First-principles data

orthorhombic francium bismuth antimonide (Fr9Bi2Sb) in Immm, (010) in-plane biaxial strain of -0.75% / PET-MAD-S 1.6 (machine-learned potential) (remark: doubtful: it relaxed to a cell whose proportions differ from the given one's by over 8%) / energy relative to the unstrained cell: 0.605 meV/atom / mean in-plane stress, positive in tension: -0.191 GPa
YCu4Al2 in I4/mmm, -1.2% biaxial strain in the (001) plane / DFT (r2SCAN) / lattice constant a: 6.278 Å / lattice constant c: 5.135 Å / density: 6.516 g/cm³ / mean distance to the nearest neighbour: 2.493 Å / shortest distance from Cu to its first shell of neighbours: 2.393 Å / longest distance from Cu to its first shell of neighbours: 3.075 Å
tetragonal ordered Pd5Al0.5Ga0.5As in I4/mmm / SCAN (remark: doubtful: it includes the strain energy of another functional's geometry) / formation energy: -0.6 eV/atom
monoclinic sodium manganese hafnium fluoride (NaMnHf2F11) in C2/m / PBE+U / volume: 15 Å³/atom
tetragonal Pu2Pt2Sn intermetallic in P4/mbm / DFT (PBEsol) / density of states within about 0.2 eV of the Fermi level: 2.957 states/eV per atom / spin polarisation near the Fermi level: 86.96 % / largest spin moment on one atom: 4.684 μB
monoclinic scandium lead germanide (Sc2Pb3Ge) in Pm / DFT (PBEsol) (remark: doubtful: it relaxed to a cell whose proportions differ from the given one's by over 8%) / volume: 23 Å³/atom
tetragonal Al3B2P5 in I-4m2 / PET-MAD-S 1.6 (machine-learned potential) / volume: 17 Å³/atom
In5AlSb6 in Pm / vdW-DF (remark: doubtful: it includes the strain energy of another functional's geometry) / formation energy: -0.1 eV/atom
trigonal Ac2I2Si in P-3m1, (0001) in-plane biaxial strain of +2% / DFT (LDA) / theoretical smallest direct gap: 0.361 eV
IrCo8 in I4/mmm / DFT (r2SCAN) / net magnetic moment: 1.7 μB/atom
monoclinic strontium calcium bromide (Sr2CaBr6) in C2/m / r2SCAN+D3(BJ) / mean electron effective mass: 0.41 m_e
monoclinic lanthanum aluminum selenide (LaAlSe2) in Cm / hybrid DFT (HSE06) / lattice constant a: 8.416 Å / lattice constant b: 8.464 Å / lattice constant c: 5.944 Å / density: 5.435 g/cm³ / mean distance to the nearest neighbour: 2.628 Å / β of the conventional cell: 110.8 °
Ti4TaAl5 in P4/mmm / EAM (force field) (remark: doubtful: it relaxed to a cell whose proportions differ from the given one's by over 8%) / volume: 17 Å³/atom
tetragonal Nb2Sb4Si4TaV in I4mm, at the lattice parameters of Nb2TaVGe4Sb4 / MGGAC / density of states within about 0.4 eV of the Fermi level: 0.239 states/eV per atom
Ti2V2C3N in R-3m / r2SCAN+rVV10 / formation energy: -1.1 eV/atom
L12-ordered AgCu3, at the lattice parameters of PdCu3 / DFT (r2SCAN) / theoretical band gap: 0.0 eV
alpha-molybdenum monoboride, pressurized to 6 GPa / DFT (PBEsol) / volume: 10 Å³/atom; vs measured: MoB (I41/amd) at ambient pressure: volume = 10.23 Å³/atom (diffraction)
Ag2HfSe3 in C2/m / PET-OMat-S (machine-learned potential) / formation energy: -0.7 eV/atom
orthorhombic cerium iron germanide (Ce2FeGe4) in Amm2 / rMS-RPBEl (remark: doubtful) / theoretical band gap: 0.0 eV
orthorhombic Ta6MoCo5 intermetallic in Immm / SevenNet-0 (machine-learned potential) (remark: not the ground state) / lowest optical phonon at the zone centre (negative if imaginary): -125.1 cm⁻¹
trigonal Fe3Co2Ni5 intermetallic in P3m1 / EAM (force field) / shear modulus (Hill average): 55.07 GPa / Young's modulus (Hill average): 147.3 GPa / elastic constant C11: 246.5 GPa / elastic constant C12: 149.9 GPa / elastic constant C13: 75.17 GPa / elastic constant C33: 267.2 GPa
triclinic AgCdCuPbSe2Te2 in P1 / DFT (PBEsol) / density of states within about 0.2 eV of the Fermi level: 0.249 states/eV per atom
rhombohedral calcium plutonium oxide (CaPuO4) in R-3m / DFT (r2SCAN) / formation energy: -3.1 eV/atom
monoclinic Ag2S4SbSn in P2/m / r2SCAN+rVV10 / density of states within about 0.2 eV of the Fermi level: 0.201 states/eV per atom